compound, symmetry, case, method, remark, theoretical VBM–CBM gap [eV], experiment
IrPd2Te6, P-31m, -, HISS, -, 0.0, -
CuInTe2, Pmn21, "(100) surface, 8.8 Å film", HISS+SOC, -, 1.5, bulk CuInTe2 (I-42d): band gap 0.96 eV
Ga3Al2P3Sb2, Imm2, -, DFT (r2SCAN), -, 0.7, -
V2W, -, "thin film exposing the (10-10) face, about 11 Å thick ({211} on the underlying cubic axes), with Cr for the outermost V", HISS+SOC, -, 0.0, -
Sc6CuAuAl4, I4/mmm, -, r2SCAN+SOC, -, 0.0, -
Sr3SiCl2, Immm, "(010) surface, 13.2 Å film", r2SCAN+D3(BJ), -, 0.5, -
(100) monoclinic HfO2 surface, P21/c, 10.0 Å film, hybrid DFT (HSE06), -, 5.3, "bulk HfO2 (monoclinic, P21/c): band gap 6.0 eV (approximate)"
Ni4AgAuSn8, C2/m, -, SOGGA11, -, 0.0, -
(101) anatase TiO2 surface, I41/amd, 10.5 Å film, HSE12s, -, 4.5, "bulk TiO2 (anatase, I41/amd): band gap 3.2 eV (bulk value)"
(100) ordered In0.4Al0.6Sb surface, I-4m2, 4.5 Å film, hybrid DFT (HSE06), -, 1.8, -
Ti2CrAg, P4/mmm, "(110) surface, 8.5 Å film", DFT (r2SCAN), -, 0.0, -
Y4S3O4, Amm2, -, hybrid DFT (HSE06), -, 3.1, -
Rb2KOCl, Cmcm, -, HSE03, -, 2.1, -
Ba3Sc4O9, R-3m, -, hybrid DFT (HSE06), -, 5.0, -
(100) VSnO4 surface, I41md, 9.8 Å film, HSE03, -, 0.0, -
(110) arsenopyrite-type FeAsSe surface, -, 11.8 Å film, EV93, doubtful, 0.0, "bulk FeAsSe (arsenopyrite type, P21/c): band gap 0.6 eV (ceramic, thermal gap, from data at 600-900 K, resistivity versus temperature)"